First-principles data

r²SCAN+rVV10 gives K3OsN3 (C2/m) a net magnetization of 0.00 Bohr magnetons per atom.

r2SCAN meta-GGA gives Na3LaMg6As6 (R-3) an atomic volume of 23.1 A^3/atom.

G0W0@r²SCAN predicts that β-sodium tetrathiophosphate has a lowest direct r2SCAN+G0W0 bandgap of 4.45 eV and an energy of the minimum direct gap above Eg in r²SCAN-based G₀W₀ of 0.00 eV. In experiments on Na3PS4 (P-421c), the band gap is 4.05 eV (powder, UV-vis diffuse reflectance).

r²SCAN+D4 gives P₂NCl₇ (#15) an atomic volume of 27.6 A^3/atom.

DFT (PBE) predicts that Li₂Mn₃V₂Cl₁₂ (#149) has a ρ of 2.96 g/cm^3 and an atomisation energy per atom of 3.49 eV atom⁻¹.

an optimally tuned hybrid (PBE-based) predicts that calcite calcium carbonate (#167) has a calculated optimally tuned hybrid-functional separation between the lowest direct gap and the fundamental gap of 0.26 eV, a tuned amount of Fock exchange in the short range of 36.3 % and a Wannier function spread (tuning orbital) of 1.56 Å².

r²SCAN+U+rVV10 predicts that MnPO4·6H2O (Cc) has a calculated electronic band gap of 1.06 eV.

r2SCAN meta-GGA predicts that Rb₃Cd₂F₇ (#139) has a net magnetization of 0.00 Bohr magnetons per atom.